DFT results

Ca1 Ga3 Mg1 in I-4m2, #119; hybrid DFT (HSE06) (remark: without LO-TO splitting); highest-frequency Γ mode without LO–TO splitting 259 1/cm
Ga5P3Sb2 in R3m, -0.8% uniaxial strain along [11-20]; DFT (PBEsol) (remark: without LO-TO splitting); highest-frequency Γ mode without LO–TO splitting 356 1/cm
Mg2SeTe in I-42d, at 1.5 GPa; DFT (r2SCAN) (remark: without LO-TO splitting); highest-frequency Γ mode without LO–TO splitting 317 1/cm
As1 Ga1 In3 P1 Sb2 in Cm, #8, -0.5% biaxial strain parallel to (001); DFT (PBEsol) (remark: without LO-TO splitting); highest-frequency Γ mode without LO–TO splitting 331 1/cm
Bi1 Cd1 P1 Si1 in I212121, #24, +1.2% uniaxial deformation along [010]; PET-OMat-S (machine-learned potential) (remark: without LO-TO splitting); highest-frequency Γ mode without LO–TO splitting 393 1/cm
Al6 As5 Sb1 in P3m1, #156, +1.5% biaxial strain parallel to (0001); DFT (r2SCAN) (remark: without LO-TO splitting); highest-frequency Γ mode without LO–TO splitting 384 1/cm
N3 Sc2 Y1 in Pmmn, #59; DFT (PBEsol) (remark: without LO-TO splitting); highest-frequency Γ mode without LO–TO splitting 616 1/cm
As1 Cs4 Na2 P1 in P-6m2, #187; hybrid DFT (HSE06) (remark: doubtful: it relaxed to a cell whose proportions differ from the given one's by over 8%; without LO-TO splitting); highest-frequency Γ mode without LO–TO splitting 168 1/cm
Ru1 Ti3 Zn4 in P4/mmm, #123; DFT (PBEsol) (remark: without LO-TO splitting); highest-frequency Γ mode without LO–TO splitting 293 1/cm
InScO3 in P63/mmc; PET-OMAD-S (machine-learned potential) (remark: without LO-TO splitting); highest-frequency Γ mode without LO–TO splitting 633 1/cm
In1 Sn1 in P4/mmm, #123, under 1 GPa pressure; MACE-MPA-0 (machine-learned potential) (remark: doubtful: it relaxed to a cell whose proportions differ from the given one's by over 8%; without LO-TO splitting); highest-frequency Γ mode without LO–TO splitting 108 1/cm
Li1 O1 in P42/mnm, #136, under 12 GPa pressure; DFT (LDA) (remark: without LO-TO splitting); highest-frequency Γ mode without LO–TO splitting 914 1/cm; vs observed: Li1 O1 (P63/mmc) at ambient pressure: highest zone-centre phonon 790 cm⁻¹ (powder, Raman)
Ca1 Pb3 Se4 in Cmmm, #65; DFT (PBEsol) (remark: without LO-TO splitting); highest-frequency Γ mode without LO–TO splitting 177 1/cm
CuAgIn2Se2Te2 in P1; DFT (PBEsol) (remark: without LO-TO splitting); highest-frequency Γ mode without LO–TO splitting 201 1/cm
Br3 H3 S3 Ti1 Zr2 in Cm, #8; r2SCAN+D3(BJ) (remark: without LO-TO splitting); highest-frequency Γ mode without LO–TO splitting 1329 1/cm
Ge1 Rh1 V1 in F-43m, #216; hybrid DFT (HSE06) (remark: without LO-TO splitting); highest-frequency Γ mode without LO–TO splitting 266 1/cm
S2 V1 in R3m, #160; HSE06+D3(BJ) (remark: without LO-TO splitting); highest-frequency Γ mode without LO–TO splitting 484 1/cm; vs observed: S2 V1 (P-3m1): highest zone-centre phonon 390 cm⁻¹ (powder, 5 K, far-infrared absorption in a CsI pellet)
Al1 Cu2 Sc1 Se4 in I-42m, #121, under biaxial strain of +1.5% in the (001) plane, other dimensions fixed; DFT (r2SCAN) (remark: without LO-TO splitting); highest-frequency Γ mode without LO–TO splitting 336 1/cm
LuScZnIn in I4/mmm, +3% biaxial strain in the (110) plane; DFT (PBEsol) (remark: without LO-TO splitting); highest-frequency Γ mode without LO–TO splitting 206 1/cm
S in Cmcm, #63, under 2 GPa pressure; DFT (LDA) (remark: without LO-TO splitting); highest-frequency Γ mode without LO–TO splitting 714 1/cm; vs observed: S (Fddd) at ambient pressure: highest zone-centre phonon 476.8 cm⁻¹ (vibrational spectroscopy below 20 K)
Au1 Ta1 Zn2 in Fm-3m, #225; DFT (PBEsol) (remark: without LO-TO splitting); highest-frequency Γ mode without LO–TO splitting 191 1/cm
LiLaTe2 in P-3m1; DFT (PBEsol) (remark: without LO-TO splitting); highest-frequency Γ mode without LO–TO splitting 282 1/cm
Co1 Ru1 Sc1 Zr1 in F-43m, #216; PET-OMat-S (machine-learned potential) (remark: without LO-TO splitting); highest-frequency Γ mode without LO–TO splitting 250 1/cm
Mg1 Rh6 Si4 in P-6m2, #187; DFT (PBEsol) (remark: without LO-TO splitting); highest-frequency Γ mode without LO–TO splitting 432 1/cm
H6 Ir1 K2 Li1 in P-3m1, #164; hybrid DFT (HSE06) (remark: without LO-TO splitting); highest-frequency Γ mode without LO–TO splitting 2021 1/cm
As2 Ta1 W1 in Imm2, #44; DFT (r2SCAN) (remark: without LO-TO splitting); highest-frequency Γ mode without LO–TO splitting 273 1/cm
AgHg2GaSe4 in I-42m; DFT (LDA) (remark: without LO-TO splitting); highest-frequency Γ mode without LO–TO splitting 244 1/cm
K1 Na1 Te1 in P-62m, #189; DFT (PBEsol) (remark: without LO-TO splitting); highest-frequency Γ mode without LO–TO splitting 172 1/cm
Hg2 Mg4 Se1 Te5 in P3m1, #156, -1.6% uniaxial deformation along [11-20]; DFT (PBEsol) (remark: without LO-TO splitting); highest-frequency Γ mode without LO–TO splitting 295 1/cm
Cl6 Cs2 Rb1 Rh1 in Fm-3m, #225; DFT (r2SCAN) (remark: without LO-TO splitting); highest-frequency Γ mode without LO–TO splitting 323 1/cm
tetragonal VIr; DFT (PBEsol) (remark: without LO-TO splitting); highest-frequency Γ mode without LO–TO splitting 247 1/cm
C1 La2 Se1 in P63/mmc, #194; hybrid DFT (HSE06) (remark: without LO-TO splitting); highest-frequency Γ mode without LO–TO splitting 473 1/cm